Calculated properties

Q: What does r2SCANh give for Cl at the Se position (Cl$_{Se}$) (site 2 of 4) in ordered W$_{0.75}$Mo$_{0.25}$Se$_{2}$ [Pmm2, No. 25] (1/16 substitution) (remark: doubtful: the moment doesn't fit the electron count, so bands are partly filled on this k-mesh)?
A: The calculated widest gap in the density of states around E$_{F}$ is 0.786 eV, the calculated E$_{LUMO}$ − E$_{HOMO}$ is 0.000 eV, the total magnetic moment per cell is 0.500 μB and the maximum site-projected spin moment is 0.190 μB.

Q: What does revPBE give for the (10$\bar{1}$0) face of Pd$_{2}$Si [P$\bar{6}$2m, No. 189] (16.8 Å thick layer) (remark: doubtful: it includes the strain energy of another functional's geometry)?
A: The surface energy γ is 1.37 J/m^2.

Q: What does PBE+D3(BJ) give for a neutral Se-site vacancy (V$_{Se}$) in Nb$_{2}$S$_{2}$SeTe [P3m1, No. 156] (cell size N$_{atoms}$ = 24) (remark: doubtful)?
A: The electronic density of states near the Fermi level (within about 0.4 eV) is 0.625 states/eV per atom.

Q: What does GGA-PBEsol give for Ti$_{2}$CN [Pmmn, No. 59]?
A: The mean atomic volume is 9.6 Å³ per atom.

Task: estimate the GGA-PBEsol result for the (111) surface of AuCu3-type YIn3 [Pm-3m] (5.3 Å film).
Answer: mean distance to the closest neighbouring atom 3.005 angstrom, slab thickness between the outermost nuclei 2.860 angstrom and minimum interatomic distance 2.981 angstrom

Q: What does SevenNet-l3i5 (machine-learned potential) give for Hf$_{2}$Ti$_{2}$CN [Cmmm, No. 65]?
A: The E$_{f}$ is -0.98 eV atom⁻¹.

Q: What does PBE+D3(BJ) give for Bi$_{2}$InSbTe$_{6}$ [Cm, No. 8]?
A: The mean atomic volume is 32.2 Å³ per atom.

Q: What does PBE+D3 give for the (10$\bar{1}$0) face of InN (6.1 Å thick layer)?
A: The E$_{vac}$ − E$_{VBM}$ is 5.20 eV.

Task: estimate the GGA-PBE result for Sb substituting for Si in zinc-blende SiGe [F-43m] (1 in 27) (remark: doubtful: it includes the strain energy of another functional's geometry).
Answer: ΔE$_{sub}$ 0.92 eV

Task: estimate the GGA-PBE result for a neutral C-site vacancy (V$_{C}$) in K$_{2}$PdC$_{2}$ [P$\bar{3}$m1, No. 164] (cell size N$_{atoms}$ = 30).
Answer: calculated widest gap in the density of states around E$_{F}$ 0.703 eV and calculated E$_{LUMO}$ − E$_{HOMO}$ 0.703 eV
When K2PdC2 (P-3m1) is measured, the optical gap is 2.55 eV (at the absorption edge's inflection point, at an unstated temperature, by diffuse reflectance, on a powder).

Q: What does HSE06@PBE give for a neutral native Te interstitial (Te$_{i}$) in Li$_{2}$Sr$_{2}$CTe [Pmn2$_{1}$, No. 31] (cell size N$_{atoms}$ = 24)?
A: The calculated widest gap in the density of states around E$_{F}$ is 1.044 eV and the calculated E$_{LUMO}$ − E$_{HOMO}$ is 1.044 eV.

Task: estimate the HSE06@PBE result for the (010) face of Al$_{4}$P$_{2}$AsSb [Cm, No. 8] (10.1 Å thick layer).
Answer: calculated bandgap energy 1.32 eV

Task: estimate the PBE+D3(BJ) result for a nanosheet of MoSSe [P6$_{3}$mc, No. 186] (1L nanosheet).
Answer: cleaving energy 0.57 J/m^2

Q: What does MACE-MPA-0 (machine-learned potential) give for the (111) face of RhAl$_{3}$ [Pm$\bar{3}$m, No. 221] (13.3 Å thick layer)?
A: The surface energy γ is 0.85 J/m^2.

Task: estimate the PET-MAD-S 1.6 (machine-learned potential) result for the (100) face of ordered Zr$_{0.5}$Ti$_{0.5}$Si [Pmn2$_{1}$, No. 31] (3.7 Å thick layer).
Answer: surface energy γ 1.93 J/m^2

Q: What does RPBE give for H$_{4}$MnO$_{2}$BrCl [Cm, No. 8] (remark: doubtful)?
A: The direction-averaged hole mass m$_{h}$ (harmonic mean) is 1.849 m_e.

Q: What does MACE-MPA-0 (machine-learned potential) give for a neutral Li-on-Nb antisite defect (Li$_{Nb}$) in Li$_{2}$NbBiO$_{6}$ [R3, No. 146] (40 atoms per supercell, pure elements as reference)?
A: The formation energy is 10.09 eV.

Task: estimate the SCAN result for IrSbS [Pmn2$_{1}$, No. 31] (remark: doubtful: it includes the strain energy of another functional's geometry).
Answer: E$_{f}$ -0.54 eV atom⁻¹

Q: What does PET-MAD-S 1.6 (machine-learned potential) give for the (11$\bar{2}$0) face of SiC$_{2}$ [P$\bar{3}$m1, No. 164] (5.8 Å thick layer)?
A: The surface energy γ is 1.29 J/m^2.

Q: What does SevenNet-0 (machine-learned potential) give for the (110) face of ZrS [P4/nmm, No. 129] (7.7 Å thick layer)?
A: The surface energy γ is 0.41 J/m^2.

Task: estimate the GGA-PBE result for Al at the Ga position (Al$_{Ga}$) (site 1 of 2) in In$_{2}$GaN$_{3}$ [P3m1, No. 156] (1/6 substitution).
Answer: calculated E$_{LUMO}$ − E$_{HOMO}$ 0.024 eV

Q: What does GGA-PBE give for Mg3Sn [P63/mmc]?
A: The electronic density of states near the Fermi level (within about 0.2 eV) is 0.472 states/eV per atom.

Task: estimate the LDA result for Se substituting for P in GaInP2 [C2/m] (1 in 18).
Answer: electronic density of states near the Fermi level (within about 0.4 eV) 0.447 states/eV per atom

Q: What does GGA-PBEsol give for Cu at the Mg position (Cu$_{Mg}$) in MgAl$_{2}$TiO$_{6}$ [P$\bar{3}$m1, No. 164] (1/4 substitution) (remark: doubtful: the moment doesn't fit the electron count, so bands are partly filled on this k-mesh)?
A: The total magnetic moment per cell is 1.25 μB and the maximum site-projected spin moment is 0.774 μB.

Task: estimate the PET-MAD-S 1.6 (machine-learned potential) result for the (0001) surface of rhombohedral Bi [R-3m] (19.2 Å film).
Answer: surface energy γ 0.17 J/m^2
In experiments on Bi (phase not stated), the mean surface energy is 0.5 J/m² (513 K).

Task: estimate the GGA-PBEsol result for CsRb5O6 [Imm2].
Answer: K$_{0}$ 28 GPa

Q: What does GGA-PBEsol give for Sn at the In position (Sn$_{In}$) in ordered InSb$_{0.5}$As$_{0.5}$ [P$\bar{4}$m2, No. 115] (1/16 substitution) (remark: doubtful)?
A: The ΔE$_{sub}$ is 0.35 eV.

Q: What does GGA-PBEsol give for W$_{3}$Cr$_{2}$MoN$_{6}$ [R3, No. 146]?
A: The calculated bandgap energy is 0.00 eV.

Q: What does HSE give for Sc$_{2}$CS [P3m1, No. 156]?
A: The calculated bandgap energy is 2.08 eV.

Q: What does r²SCAN give for the (11$\bar{2}$0) face of CoNiCu$_{2}$Al$_{6}$ [P3m1, No. 156] (6.1 Å thick layer) (remark: doubtful)?
A: The electronic density of states near the Fermi level (within about 0.2 eV) is 0.433 states/eV per atom.

Q: What does LDA give for Si substituting for P in TiPBr [P3m1] (1 in 9) (remark: doubtful: the moment doesn't fit the electron count, so bands are partly filled on this k-mesh)?
A: The total magnetic moment per cell is 0.852 μB and the maximum site-projected spin moment is 0.106 μB.

Task: estimate the GGA-PBEsol result for Zr$_{2}$CSe [R$\bar{3}$m, No. 166].
Answer: unit-cell parameter a 3.453 angstrom, unit cell dimension c 18.78 angstrom, density 7.025 g/cm³, mean distance to the closest neighbouring atom 2.434 angstrom and minimum interatomic distance 2.316 angstrom